In the lab, unstrained Cu2HgSnSe4 (I-42m) shows a volume of 24.25 Å³/atom (diffraction). With DFT (r2SCAN), we obtain for stannite-type Cu2HgSnSe4 (+2.4% biaxial strain in the (001) plane) an average volume per atom of 25.1 Å^3/atom. With SCAN, we obtain for Mo2IrO6 in P-3m1 (remark: not the ground state) a near-Fermi-level density of states (DOS, window half-width ≈ 0.2 eV) of 0.166 states/eV per atom, a spin polarisation near the Fermi level of -16.07 % and a highest spin moment of any atom of 1.773 Bohr magnetons. With hybrid DFT (HSE06), we obtain for Ga4P3Bi in I-42m an enthalpy of formation of -0.32 eV per atom. With DFT (r2SCAN), we obtain for Sc6C3N2 in R-3m an average volume per atom of 15.3 Å^3/atom. With optPBE-vdW, we obtain for C2H5PO2 in P1 (at 4 GPa) a calculated energy band gap of 4.46 eV. With hybrid DFT (HSE06), we obtain for Ga2SeTe2 in Imm2 (+1.5% uniaxial strain along [100]) an electron band mass of 0.16 m_e. With vdW-DF, we obtain for Co2S in Cmcm (at 6 GPa) a near-Fermi-level density of states (DOS, window half-width ≈ 0.2 eV) of 0.905 states/eV per atom. With hybrid DFT (HSE06), we obtain for Pt2In in P63/mmc (+2% biaxial strain in the (0001) plane, other dimensions held) a calculated energy band gap of 0.00 eV. Experimentally, unstrained LaCoGe3 (I4mm) has a volume of 18.67 Å³/atom (diffraction). With PET-OMat-S (machine-learned potential), we obtain for LaCoGe3 in I4mm (-2% biaxial strain in the (001) plane) an average volume per atom of 18.5 Å^3/atom. With TM, we obtain for Ca2Si3O8 in C2/m a calculated energy band gap of 4.33 eV. With DFT (r2SCAN), we obtain for Cs3WO8 in I-42m a volumetric mass density of 5.136 g/cm3, a mean nearest-neighbour distance of 2.019 Å, a lattice constant a of 7.350 Å, a lattice parameter c of 8.504 Å and a mean W-site bond distance (CN = 8) of 1.980 Å. With HSE06+D3, we obtain for PSF3 (thiophosphoryl trifluoride) in Pmn21 (at 8 GPa) an average volume per atom of 13.7 Å^3/atom. With Stillinger-Weber (force field), we obtain for zinc-blende CdS in F-43m (+3% uniaxial strain along [110]) a strain energy per atom of 6.969 meV per atom and a uniaxial normal stress (compression negative) of 2.964 GPa. With optPBE-vdW, we obtain for Cu2Se (cuprous selenide) in P-3m1 a near-Fermi-level density of states (DOS, window half-width ≈ 0.2 eV) of 0.488 states/eV per atom, a single-crystal elastic constant C11 of 114.7 GPa, a single-crystal elastic constant C12 of 66.66 GPa, a single-crystal elastic constant C13 of 59.66 GPa, a single-crystal elastic constant C33 of 85.66 GPa and a single-crystal elastic constant C44 of 8.00 GPa. Calculations on Sb4N6O in Pnnm with DFT-PBEsol yield a bulk modulus of 57 GPa. Calculations on NbNi2 in Fd-3m with LAK yield a near-Fermi-level density of states (DOS, window half-width ≈ 0.2 eV) of 1.660 states/eV per atom. With LAK, we obtain for Ti4Al2Sn5Ge in Cm a near-Fermi-level density of states (DOS, window half-width ≈ 0.4 eV) of 0.413 states/eV per atom. With DFT (r2SCAN), we obtain for Y2IrPd3 in R-3m an enthalpy of formation of -0.79 eV per atom. With PET-OMat-S (machine-learned potential), we obtain for MnCu5 in Amm2 (remark: not the ground state) an average volume per atom of 12.1 Å^3/atom. Calculations on Sr2Pd4As3Sb in P-4m2 with SOGGA yield an average volume per atom of 20.0 Å^3/atom. Calculations on Hf5SnN8 in F-43m with DFT-PBEsol yield a hole conductivity effective mass (directional harmonic mean) of 0.557 m_e, a polycrystalline shear modulus in the Voigt-Reuss-Hill approximation of 100.4 GPa, an E_VRH of 261.1 GPa, a single-crystal elastic constant C11 of 320.0 GPa and a single-crystal elastic constant C12 of 166.4 GPa. With DFT (r2SCAN), we obtain for L10 VRh (at 9 GPa) a change in cell volume of -3.263 %. With PET-OMAD-S+D3(BJ) (machine-learned potential), we obtain for SnPtS4 in P3m1 (remark: doubtful: it relaxed to a cell whose proportions differ from the given one's by over 8%) a polycrystalline shear modulus in the Voigt-Reuss-Hill approximation of 31.22 GPa, an E_VRH of 79.93 GPa, a single-crystal elastic constant C11 of 155.3 GPa, a single-crystal elastic constant C12 of 58.49 GPa, a single-crystal elastic constant C13 of 31.95 GPa and a single-crystal elastic constant C33 of 60.71 GPa. With DFT (r2SCAN), we obtain for Ag2CoSiTe4 in I-42m (+2.4% biaxial strain in the (001) plane) a lattice constant a of 6.179 Å, a lattice parameter c of 12.47 Å, a volumetric mass density of 5.673 g/cm3, a mean nearest-neighbour distance of 2.628 Å, a d_min(Si–first shell) of 2.570 Å and a longest Si–neighbour distance in the first coordination sphere of 2.570 Å.